{"formula": "intermetallic Cs3Tl5", "sg": "No. 15", "xc": "r²SCAN", "lowest plasma frequency ωp along any direction [eV]": 0.59, "maximum directional plasma frequency ωp,max [eV]": 1.97, "root mean square Fermi velocity [10⁵ m/s]": 2.90, "product of bulk resistivity and electron mean free path [10⁻¹⁶ Ω m²]": 104.5, "ρλ figure of merit along the optimum axis [10⁻¹⁶ Ω m²]": 45.9, "worst-axis ρλ product [10⁻¹⁶ Ω m²]": 290.9}
{"formula": "LaNiSbH2", "sg": "No. 194", "xc": "r²SCAN", "calculated density [g cm⁻³]": 7.27, "energy relative to competing phases [meV per atom]": -45, "crystal binding energy relative to isolated atoms [eV per atom]": 3.93, "N(EF) [per eV per atom]": 0.11}
{"formula": "ThPO", "sg": "P-3m1", "xc": "r²SCAN", "calculated density [g cm⁻³]": 7.39, "crystal binding energy relative to isolated atoms [eV per atom]": 6.45}
{"formula": "intermetallic Pd3Hg", "sg": "No. 139", "xc": "phonons alone in r2SCAN, at 300 K", "r2SCAN electron mean free path at 300 K [nm]": 20.5}
{"formula": "sodium oxide Na3O", "sg": "No. 164", "xc": "r2SCAN+rVV10, from the optical spectrum", "intraband plasma frequency [eV]": 2.94}
{"formula": "Na2YInO4", "sg": "R-3m", "xc": "r2SCAN+rVV10", "E_form [eV per atom]": -2.50}
{"formula": "lithium germanide Li3Ge", "sg": "No. 225", "xc": "r²SCAN", "smallest eigenvalue of the plasma frequency tensor [eV]": 5.97, "solar absorptance of a flat surface [%]": 30, "LSPR quality factor −ε′/ε″ (λ = 555 nm)": 1.31, "optical reflectivity at a wavelength of 555 nm [%]": 52, "visible light transmission (VLT) at 10 nm film thickness [%]": 90, "reflectance difference between polarizations at 555 nm [points]": 0}
{"formula": "K3O(NO2)", "sg": "No. 113", "xc": "r2SCAN+rVV10", "calculated density [g cm⁻³]": 2.30, "energy relative to competing phases [meV per atom]": 48, "crystal binding energy relative to isolated atoms [eV per atom]": 3.41}
{"formula": "intermetallic BaHg", "sg": "No. 221", "xc": "r²SCAN", "r2SCAN logarithmically averaged phonon energy ħω_log [meV]": 6.0, "clean-limit London penetration depth (r2SCAN) [nm]": 48, "coherence length ξ of the defect-free superconductor calculated with the r2SCAN functional [nm]": 1775, "λ⟨ω²⟩ (r2SCAN) [meV²]": 23, "thermodynamic critical magnetic field at 0 K [mT]": 3}
{"formula": "actinium technetium nitride AcTcN3", "sg": "No. 221", "xc": "r2SCAN+rVV10", "cell volume per atom [Å³/atom]": 12.6}
{"formula": "barium iridium arsenide BaIrAs", "sg": "No. 198", "xc": "GGA-PBEsol", "λep⟨(ħω)²⟩ [meV²]": 71, "Allen–Dynes logarithmic average frequency [meV]": 11.8}
{"formula": "sodium niobium oxide NaNbO3", "sg": "No. 26", "xc": "HSE", "computed electronic band gap [eV]": 3.83, "observed": "band gap = 3.52 eV (orthorhombic perovskite, powder, UV-vis diffuse reflectance)"}
{"formula": "half-Heusler LiAuSb", "xc": "GGA-PBE", "total magnetic moment per atom [μ_B/atom]": 0.00}
{"formula": "HfTa4N3", "sg": "R-3m", "xc": "LDA", "R(58.4 nm) from TDDFT [%]": 21.4, "R(30.4 nm) from TDDFT [%]": 3.5, "TDDFT absorption depth at 58.4 nm [nm]": 7.2, "TDDFT absorption depth at 30.4 nm [nm]": 6.3}
{"formula": "B1 ThC", "xc": "vdW-DF3-opt2", "total magnetic moment per atom [μ_B/atom]": 0.00}
{"formula": "lanthanum thorium antimonide La3ThSb2", "sg": "No. 115", "xc": "r²SCAN", "maximum on-site magnetic moment [μB]": 0.20, "spontaneous magnetization [T]": 0.07, "abs((N_↑ − N_↓)/(N_↑ + N_↓)) at EF [%]": 37, "FM stabilisation energy against the most favourable competing order [meV per magnetic atom]": 6.2}